Simulation summary

[DFT-LDA] cubic CdRhNiIn in No. 216: density of states N(E) averaged over approximately EF ± 0.2 eV = 0.589 states/eV per atom, Fermi-surface average of vF = 4.717 10⁵ m/s
[DFT (PBEsol)] CaIrSn in P4/nmm, +3% biaxial strain in the (001) plane: density of states N(E) averaged over approximately EF ± 0.2 eV = 0.559 states/eV per atom, total energy per atom referenced to zero strain = 19.63 meV atom⁻¹, mean in-plane normal stress in the tension-positive convention = 4.348 GPa
[PBEsol+SOC] cubic Fe2Rh in No. 227: density of states N(E) averaged over approximately EF ± 0.2 eV = 1.426 states/eV per atom, highest spin moment of any atom = 1.882 μB, maximum absolute site-resolved orbital moment m_orb = 0.035 μB
[DFT (PBEsol)] orthorhombic TiGaSi in No. 63, ε_[010] = +0.8%, uniaxial: density of states N(E) averaged over approximately EF ± 0.2 eV = 0.519 states/eV per atom, total energy per atom referenced to zero strain = 0.518 meV atom⁻¹, stress along the uniaxial loading direction (positive for tension) = 1.296 GPa
[MS0] Ba2Sr3Pd in Immm, -1.6% biaxial strain in the (001) plane: density of states N(E) averaged over approximately EF ± 0.2 eV = 0.887 states/eV per atom, total energy per atom referenced to zero strain = 2.917 meV atom⁻¹, mean in-plane normal stress in the tension-positive convention = -0.515 GPa
[DFT (PBEsol)] Ti4RhAu in P4/mmm: density of states N(E) averaged over approximately EF ± 0.2 eV = 0.570 states/eV per atom, G_Hill = 67.66 GPa, Young's modulus E in the Hill approximation = 177.9 GPa, elastic stiffness coefficient c11 = 256.6 GPa, elastic stiffness coefficient c12 = 104.0 GPa, elastic stiffness coefficient c13 = 135.7 GPa
[DFT-LDA] orthorhombic ReRh2 in No. 71: density of states N(E) averaged over approximately EF ± 0.2 eV = 0.913 states/eV per atom, Fermi-surface average of vF = 4.462 10⁵ m/s
[AM05+SOC] D03 Fe3Ga (remark: doubtful): density of states N(E) averaged over approximately EF ± 0.2 eV = 0.812 states/eV per atom, highest spin moment of any atom = 2.377 μB, maximum absolute site-resolved orbital moment m_orb = 0.067 μB [expt.: ordered moment 2.5 μB (for Fe)]